CoCl2·2H2O (C2/m): calculated and measured properties

Formation energy
- calculated, r²SCAN+U+rVV10: -1.095 eV/atom
- calculated, DFT (r2SCAN): -1.05 eV/atom
- calculated, r²SCAN+rVV10: -1.086 eV/atom
- expt.: -220.6 kcal/mol for CoCl2(H2O)2, or -1.063 eV/atom (formation enthalpy, 298.15 K)

Net moment
- calculated, DFT (PBEsol): 0.333 μB/atom
- calculated, DFT (r2SCAN): 0.333 μB/atom
- calculated, rSCAN: 0.333 μB/atom
- calculated, HSE03: 0.333 μB/atom
- calculated, PBE+U: 0.333 μB/atom
- calculated, r²SCAN+rVV10: 0 μB/atom
- calculated, DFT (PBE): 0.333 μB/atom
- calculated, r²SCAN+U+rVV10: 0 μB/atom
- expt.: 0.3333 μB (saturation moment per atom, in a saturating field, 4 K, magnetization)

Volume
- calculated, r²SCAN+U+rVV10: 11.82 Å³/atom
- calculated, DFT (PBEsol): 11.73 Å³/atom
- calculated, DFT (r2SCAN): 11.98 Å³/atom
- calculated, rSCAN: 11.84 Å³/atom
- calculated, r²SCAN+rVV10: 11.65 Å³/atom
- expt.: 12.24 Å³/atom (298 K, diffraction)
- expt.: 12.02 Å³/atom (5 K, diffraction)

Density
- calculated, DFT (r2SCAN): 2.51 g/cm³
- calculated, r²SCAN+rVV10: 2.63 g/cm³
- calculated, DFT (PBEsol): 2.437 g/cm³
- calculated, r²SCAN+U+rVV10: 2.59 g/cm³
- expt.: 2.477 g/cm³ (monoclinic)
- expt.: 2.48 g/cm³

Néel temperature
- calculated, r²SCAN+U+rVV10: 12 K
- expt.: 17.2 K